First-principles data

Calculations on Y3InAs2Te2 (R-3m) with r2SCAN yield an atomic volume of 29 Å^3/atom.

Calculations on rock-salt calcium sulfide with r2SCAN yield an atomic volume of 23 Å^3/atom. As measured, it has a volume of 23.03 Å³/atom (diffraction).

Calculations on GaPt4Ce (Cmmm, no. 65) with r2SCAN yield a formation energy of -1.0 eV atom⁻¹.

Calculations on WNiB (Pnma) with r2SCAN yield a shear modulus of elasticity of 177 GPa and an E-modulus of 451 GPa.

Calculations on PbNa2S2 (P-3, no. 147) with r2SCAN yield a total magnetic moment per atom of 0.0 μ_B/atom.

With r2SCAN, we obtain for beryllium molybdate (BeMoO4) (I-4, no. 82) a calculated smallest direct band-gap energy Eg,dir of 4.60 eV.

With HSE06, as a correction to r2SCAN+rVV10, we obtain for a (010) slab of Ac2SiO4Te (Pbcm, no. 57) an ionization energy (HSE06) of 5.25 eV and an E_vac − EC (HSE06) of 1.79 eV.

With r2SCAN+rVV10 with independent particles and HSE06's gap, where absorption reaches 1 per μm, we obtain for Sn5TiO12 (P2/c, no. 13) (gap: HSE06, wavelength: 589, thickness: 500) (remark: by direct transitions alone, 0.20 eV above the indirect gap) a photon energy at α = 1 × 10⁴ cm⁻¹ of 4.13 eV.

Calculations on the (11-20) surface of ZrCoSi (P-62m) (no spin) with PBEsol yield a surface formation energy of 2.5 J/m2.

With HSEsol, we obtain for Zn2(NH2)F3 (P2221) a formation energy of -1.6 eV atom⁻¹.

With r2SCAN, we obtain for a neutral Ni vacancy in Ni2Pd5 (I4/mmm) (Ni-rich) a defect formation energy of 1.2 eV.

With r2SCAN, we obtain for Al3Pt2 (P-3m1, no. 164) a ρ_calc of 9.84 g/cm³, an E_hull (compound itself excluded from the hull) of -58 meV per atom, a cohesive energy of 5.51 eV atom⁻¹ and a total DOS at the Fermi energy of 0.17 per eV per atom. As measured, Al3Pt2 (phase not stated) has a density of 9.862 g/cm³ (phase stable below 1794 K, X-ray).

With r2SCAN+rVV10, we obtain for TaBiLa2O7 (Cmcm, no. 63) a vertical energy gap from the conduction band edge to the next band up of 1.16 eV, a closest approach in energy of the top valence band to the next lower band around the VBM of 0.32 eV, a hole effective mass in the lightest direction of 1.20 m₀, a largest principal effective mass of holes of 3.42 m₀, an energy separation between the VBM and the opposite-spin valence band edge of 0.00 eV and an energy separation to the next band at the valence band maximum of 0.46 eV.

With derived from HSE06, and from the study of self-trapping (r2SCAN+rVV10, with the carrier's self-interaction removed), we obtain for NaH2S3 (P1, no. 1) a calculated energy gap minus the level depth of the self-trapped hole polaron of 2.04 eV.

Calculations on InSe (Pnnm) with r2SCAN yield a formation energy of -0.6 eV atom⁻¹. Experiment gives InSe (rhombohedral, R3m) a formation enthalpy of -118 kJ/mol, or -0.6115 eV/atom (298 K).

With PBEsol, we obtain for Pt3Ho5 (P4/ncc, no. 130) an atomic volume of 23 Å^3/atom.

With HSE06, we obtain for Y3O4F (C2/m, no. 12) a calculated band gap of 5.8 eV.

With PBEsol, we obtain for NdThNi4 (P6/mmm) a K0 of 114 GPa.

Calculations on CaY(BO3)(CO3) (P2/c) with r2SCAN yield an atomic volume of 12 Å^3/atom.

With r2SCAN, we obtain for the (130) surface of Sc2ZrO4 (Cmcm) a vacuum work function of 2.8 eV.

With HSE06, we obtain for Sn2GeO6 (P4_2/mnm, no. 136) an atomic volume of 11 Å^3/atom.

Calculations on Ca3CdO4 (Pm-3m) with the study of doping limits (r2SCAN, against HSE06's band edges) yield a p-type dopability limit above the valence band edge of -0.22 eV and an n-type doping limit below the conduction band minimum of -0.25 eV.

With optB86b-vdW, we obtain for BiTh (P4/nmm, no. 129) a formation energy of -0.6 eV atom⁻¹.

With r2SCAN, we obtain for Al7Ga4Fe32Si21 (R3m, no. 160) an atomic volume of 11 Å^3/atom.